{"formula": "AlCo", "sg": "Pmm2, no. 25", "case": "relaxed from Pm", "xc": "PBEsol", "magnetization M [μ_B/atom]": 0.40}
{"formula": "wurtzite Si0.5Ge0.5", "sg": "P6_3mc, no. 186", "case": "biaxially strained by +3% in the (0001) plane", "xc": "LDA", "V/N [Å^3/atom]": 22.1}
{"formula": "O2Si", "sg": "C222_1, no. 20", "case": "biaxially strained by -1.5% in the (100) plane", "xc": "non-SCC DFTB (tight binding)", "E(ε) − E(0) [meV per atom]": 1.887, "average in-plane normal stress (+ tensile, − compressive) [GPa]": -1.484}
{"formula": "CaZn2", "sg": "Imma", "xc": "PET-OMat-S (machine-learned potential)", "V/N [Å^3/atom]": 21.3}
{"formula": "AlGaO3", "sg": "Pmn2_1, no. 31", "case": "biaxially strained by +0.5% in the (001) plane", "xc": "PBEsol", "longest Al–X distance (X = first-shell neighbor) [Å]": 1.808, "strain along the (001) plane normal [%]": 0.034}
{"formula": "CoFeMn2", "sg": "Pmm2, no. 25", "case": "uniaxial strain ε = -2% along [001]", "xc": "MACE-MPA-0 (machine-learned potential)", "V/N [Å^3/atom]": 10.5}
{"formula": "Co3Ir2Ni", "sg": "C2/m, no. 12", "xc": "SevenNet-0 (machine-learned potential)", "min. optical phonon freq. at Γ (imag. as negative) [cm⁻¹]": 94.75}
{"formula": "NiAs-type NiTe", "xc": "PBEsol", "V/N [Å^3/atom]": 17.7, "measured": "volume 18.45 Å³/atom (diffraction)"}